DFT results

We ran SevenNet-0+D3(BJ) (machine-learned potential) on LiPO2 (P3m1) and found that its formation energy is -1.59 eV/atom.
When La2Ti3AuSi4 (P-4m2) is calculated with PBE (remark: doubtful: it includes the strain energy of another functional's geometry), the formation energy is -0.67 eV/atom.
When TaPdGe (P4/nmm) is calculated with MACE-MPA-0 (machine-learned potential), the formation energy is -0.31 eV/atom.
When TiNiSi4 (R-3m) is calculated with PBEsol, the formation energy is -0.43 eV/atom.
We ran PBE on GeSiS4 (I-4) (remark: doubtful: it includes the strain energy of another functional's geometry) and found that its formation energy is -0.47 eV/atom.
When InAl3O6 (R3) is calculated with r2SCAN, the formation energy is -2.94 eV/atom.
We ran LDA on GaY3N4 (P3m1) (remark: doubtful: it relaxed to a cell whose proportions differ from the given one's by over 8%) and found that its formation energy is -1.46 eV/atom.
When Ag2IBr (P4/nmm) is calculated with PBE+D3, the formation energy is -0.48 eV/atom.
When WMoS2Te2 (P-6m2) is calculated with LDA, the formation energy is -0.49 eV/atom.
Experiment gives ZrO2 (phase not stated) a formation enthalpy of -258.2 kcal/mol (298 K). We ran PBEsol on zirconium oxide (ZrO2) (C2/m) and found that its formation energy is -3.47 eV/atom.
In experiments on HfTiO4 (orthorhombic alpha-PbO2 type, disordered, Pbcn), the formation enthalpy is -2034 kJ/mol, or -3.513 eV/atom (powder, 298 K, oxide-melt solution calorimetry with tabulated oxide enthalpies). We ran BLYP on hafnium titanate (HfTiO4) (P-4m2) and found that its formation energy is -3.36 eV/atom.
We ran revPBE on antiperovskite Ni3ZnN (remark: doubtful: it includes the strain energy of another functional's geometry) and found that its formation energy is -0.19 eV/atom.